Simulation summary

rhombohedral Mg$_{16}$NiAl$_{12}$ in R3m | DFT-PBE | max. atomic spin moment m$_{s}$: 0.000 μB
rock-salt lanthanum monoselenide | MS2 | average volume per atom: 27.9 Å^3/atom [experiment: volume = 27.60 Å³/atom (diffraction)]
rhombohedral Hf$_{2}$WTi$_{2}$C$_{5}$ in R3m, under uniaxial strain of +2.25% in the [1-100] direction | DFT-PBEsol | theoretical electronic band gap: 0.00 eV
1T-chromium diselenide | DFT (r2SCAN) | net magnetic moment μ: 0.77 Bohr magnetons per atom
rock-salt barium telluride | rSCAN | bulk elastic modulus: 30 GPa [experiment: bulk modulus = 34.1 GPa (298 K, isothermal)]
trigonal SnMoSe$_{3}$Te in P3m1 | optB88-vdW | formation energy: -0.25 eV atom⁻¹
tetragonal Cd$_{2}$Al in I4/mmm | DFT-PBE | volumetric mass density: 6.666 g cm⁻³ | ⟨d$_{NN}$⟩: 3.046 Å | cell parameter a: 3.096 Å | c: 13.09 Å | Cd-site bond length averaged over the 13 nearest neighbours: 3.195 Å
trigonal YAl$_{2}$BSb$_{4}$ in P3m1 | DFT-PBE | average volume per atom: 29.6 Å^3/atom
orthorhombic Zn$_{4}$SSe$_{2}$Te in Amm2 | DFT (LDA) | cell parameter a: 3.979 Å | b: 7.957 Å | c: 11.23 Å | volumetric mass density: 5.408 g cm⁻³ | ⟨d$_{NN}$⟩: 2.381 Å
NaNiCrF6 in P42nm | PBE+U | cell parameter a: 4.847 Å | c: 9.492 Å
trigonal Ga$_{3}$B$_{3}$N$_{5}$As in P3m1, pressurized to 1 GPa | DFT (r2SCAN) | N(E) within ~0.4 eV of E$_{F}$: 0.109 states/eV per atom
InGa5Te6, sheet, -2.4% biaxial strain in its plane | PBE0@PBE | IP: 5.53 eV